Simulation summary

lutetium orthoaluminate (I4/mcm) by PBE → computed band gap E_g 4.0 eV
RbCuScN₂ (P4̄m2) by PBE → calculated density 3.883 g cm⁻³, mean nearest-neighbour distance 2.289 angstrom, unit-cell edge length a 3.855 angstrom, cell parameter along the c axis 6.387 angstrom, mean bond length between the Sc site and its 4 nearest neighbours 2.100 angstrom
3R-gallium(II) selenide, +1.2% isotropic strain within the (0001) plane by r2SCAN → computed band gap E_g 1.2 eV [experimental value: unstrained GaSe (R3m): band gap = 2.01 eV (295 K, photoluminescence peak)]
scheelite lanthanum orthoniobate, +1.5% isotropic strain within the (001) plane by MACE-MPA-0 (machine-learned potential) → strain energy 4.235 meV atom⁻¹, mean in-plane stress σ_∥ (positive = tensile) 3.048 GPa
Gd₁₂Ni₆In (Im3̄) by PBE+U → magnetic moment per atom 4.6 Bohr magnetons per atom
ordered Mg₀.₂₅Zn₀.₇₅O (Cm), +3% isotropic strain within the (001) plane by PBE → average volume per atom 13 Å3/atom
4H-Ge (P63/mmc), +2.25% biaxial strain in the (10-10) plane by GFN1-xTB (tight binding) → strain energy 9.331 meV atom⁻¹, mean in-plane stress σ_∥ (positive = tensile) 2.673 GPa
L12 MgAg3 (Pm-3m), +1.5% biaxial strain in the (001) plane, other dimensions held by MACE-MPA-0 (machine-learned potential) → lowest q = 0 optical phonon frequency ν_opt (minus sign if imaginary) 83.99 cm^-1
Bi₄Ge (I4/mmm) by PBE → density of electronic states g(E) within roughly 0.2 eV on either side of the Fermi level 0.591 states/eV per atom
WVS₄ (P3̄m1), +2% isotropic strain within the (0001) plane by LDA → computed band gap E_g 0.0 eV
FeCo₂Pd (P4/mmm) by PBEsol → lowest q = 0 optical phonon frequency ν_opt (minus sign if imaginary) 138.9 cm^-1
Ba₂ScTaO₆ (Pmm2), uniaxial strain ε = +3% along [100] by GW (G0W0@PBE) → computed min. direct gap 2.755 eV [experimental value: unstrained Ba2ScTaO6 (Fm-3m): band gap = 4.66 eV (powder, diffuse reflectance)]
Ba₄PbSn₅O₁₅ (P4/mmm), sheared by +4.5% between the [100] and [001] axes by LDA → strain energy 8.118 meV atom⁻¹, τ_shear 4.269 GPa
Pb₃Ge₂Sn (P3m1) by r2SCAN (remark: doubtful: it includes the strain energy of another functional's geometry) → E_form 0.2 eV atom⁻¹
zinc-blende aluminium phosphide, -0.8% isotropic strain within the (110) plane by GLLB-SC → computed min. direct gap 4.594 eV [experimental value: unstrained AlP (F-43m): smallest direct gap = 3.62 eV]
LiBeP (P4/nmm), +1.5% equibiaxial strain in (001), other strain components zero by PBE (remark: without LO-TO splitting) → top zone-centre optical mode 604 cm^-1